triclinic Mg5 S1 Se3 Te2 Zn1 (#1)
functional: r2SCAN meta-GGA
computed band-gap energy: 2.89 eV

trigonal Ni1 Pt1 Si1 (#156)
functional: N12
computed band-gap energy: 0.00 eV
lab value: Ni1 Pt1 Si1 (P-62m): band gap 0 eV (metallic, no gap)

triclinic Co1 Ir1 Sc8 (#2)
functional: HSE06 hybrid DFT
computed band-gap energy: 0.00 eV

MgCd2O3 (P-3m1), +1.5% biaxial strain in the (0001) plane, other dimensions held
functional: M08-HX
computed band-gap energy: 5.15 eV

monoclinic Cd3 Pb1 S1 Se2 Te1 (#8), on the lattice of PbZn3TeSSe2
functional: HSEsol
remark: doubtful: a control may not isolate what it is meant to, or may not be quite as described
computed band-gap energy: 1.92 eV

In2BNP2 (Cm)
functional: r2SCAN meta-GGA
remark: doubtful: the gap is so narrow that the bands may be crossed or inverted
computed band-gap energy: 0.03 eV

monoclinic Au3 Cl3 Cs3 K1 Rb2 (#8)
functional: DD-r2SCANH
computed band-gap energy: 4.54 eV

hexagonal BaBr₂ (#189), +1.5% uniaxial strain along [1-100]
functional: HSE06 hybrid DFT
computed band-gap energy: 4.95 eV

NaNCO (R-3)
functional: HSE06 hybrid DFT
computed band-gap energy: 6.37 eV

hexagonal C1 Zn2 (#194)
functional: optB88-vdW
computed band-gap energy: 0.00 eV

hexagonal C1 Ni1 V1 (#189)
functional: HSE06 hybrid DFT
computed band-gap energy: 0.00 eV

ZrMoSe3Te (P3m1), +4.5% shear strain between [1-100] and [0001]
functional: PBEsol+DMFT
computed band-gap energy: 0.00 eV

tetragonal Cu1 Hf1 Ta1 (#129)
functional: vdW-DF2
computed band-gap energy: 0.00 eV

monoclinic Cd1 F2 H2 Mg1 O2 (#6)
functional: HSE06 hybrid DFT
computed band-gap energy: 4.72 eV

orthorhombic As1 Ca2 P1 Zn1 (#36)
functional: HSE06 hybrid DFT
computed band-gap energy: 1.58 eV

triclinic Cd1 P4 Sb4 Zn3 (#1)
functional: HSE06 hybrid DFT
computed band-gap energy: 0.38 eV

Ta2Si3C4Ge (I-4m2)
functional: HSE06 hybrid DFT
computed band-gap energy: 0.00 eV

tetragonal B1 Ga3 P4 (#115)
functional: HSE06 hybrid DFT
computed band-gap energy: 1.44 eV

trigonal C1 Mg1 O3 (#150), -2% uniaxial strain along [0001]
functional: GW (G0W0@r2SCAN)
computed band-gap energy: 8.53 eV

CaMgBiCl (R-3m)
functional: HSE06+D3
computed band-gap energy: 1.94 eV

trigonal C4 Mo1 Si2 W1 (#156), +2% uniaxial strain along [0001]
functional: HISS
computed band-gap energy: 0.00 eV

In2Ga5N4As3 (Cm)
functional: AM05
computed band-gap energy: 0.00 eV

monoclinic Ba1 Mn1 O1 S1 (#11), on the lattice of BaCoSO
functional: HSE06 hybrid DFT
computed band-gap energy: 3.05 eV

trigonal Ba3 S2 Se1 (#164), on the lattice of Pb3S2Se
functional: DFT-LDA
computed band-gap energy: 1.33 eV

orthorhombic Ag1 Cl3 Na2 (#71)
functional: HISS+SOC
computed band-gap energy: 4.69 eV

Sc2GaN3 (Immm), +1.2% biaxial strain in the (001) plane
functional: vdW-DF-cx
computed band-gap energy: 0.85 eV

tetragonal Ca1 O4 W1 (#88)
functional: r2SCAN meta-GGA
computed band-gap energy: 4.60 eV

KNaTiF6 (P312), +3% biaxial strain in the (10-10) plane
functional: GW (G0W0@r2SCAN)
computed band-gap energy: 9.91 eV

tetragonal Ru5 Si4 Ta1 (#123), at 4 GPa
functional: HSE06 hybrid DFT
computed band-gap energy: 0.00 eV

cubic Al4 Cr1 (#229)
functional: HISS
computed band-gap energy: 0.22 eV

monoclinic Mo1 Ru2 (#15)
functional: HSE06 hybrid DFT
computed band-gap energy: 0.00 eV

Mg2Zn2SnPbO8 (C2/m)
functional: HSE12
computed band-gap energy: 3.46 eV